Calculated properties

crystal, space group, system, method, remark, result, lab value
CaMg2CdO4, Cmmm, -, SG4, -, G_VRH 76.50 GPa; Hill Young's modulus E_H 193.9 GPa; highest Γ-point phonon frequency of the simulation cell 565.3 cm-1; mixing energy relative to Mg3CdO4 and Ca3CdO4 in the Cmmm structure 101.3 meV/atom; ν_H 0.267; polycrystalline longitudinal sound velocity 7.140 km/s, -
KNa4F5, #166, -, LDA, -, orientationally averaged effective hole mass (harmonic average) 2.674 m₀, -
ScNbMn2, #123, -, r²SCAN+SOC, -, density of states within about 0.2 eV of the Fermi energy 1.218 states/eV per atom; maximum site-projected spin moment 3.359 μB; maximum on-site orbital magnetic moment (absolute value) 0.018 μB, -
NaYSeTe, #24, -0.8% biaxial strain parallel to (001), PBEsol, doubtful: it relaxed to a cell whose proportions differ from the given one's by over 8%; without LO-TO splitting, ω_max(Γ) 233 cm-1, -
BaPtN, P42/mmc, -, r²SCAN+SOC, -, density of states within about 0.2 eV of the Fermi energy 0.297 states/eV per atom, -
Mn2Co3Al, #65, +0.75% biaxial strain parallel to (100), MACE-MPA-0 (machine-learned potential), -, mean atomic volume 12 Å³/atom, -
RbBeP, #187, -, PBEsol, -, second-order elastic constant C13 8.16 GPa; second-order elastic constant C33 85.75 GPa; second-order elastic constant C44 20.56 GPa; ν_H 0.205; polycrystalline longitudinal sound velocity 5.368 km/s; aggregate shear-wave velocity V_S 3.270 km/s, -
Ca2Pd2Sn, #71, -, r²SCAN-L, -, ΔE_f -0.8 eV atom⁻¹, -
Pd3Si2, R-3m, -2.4% biaxial strain in the (0001) plane, r2SCAN, without LO-TO splitting, ω_max(Γ) 392 cm-1, -
CoPt3, Pm-3m, -, WC, -, theoretical energy band gap 0.0 eV, -
chalcostibite CuSbS2, -, -, LDA, doubtful: it includes the strain energy of another functional's geometry, ΔE_f -0.3 eV atom⁻¹, "formation enthalpy = -127 kJ/mol (at 298 K, by electromotive force measurements)"
Ti7Ir, #200, -, PBEsol, -, density of states within about 0.2 eV of the Fermi energy 1.780 states/eV per atom, -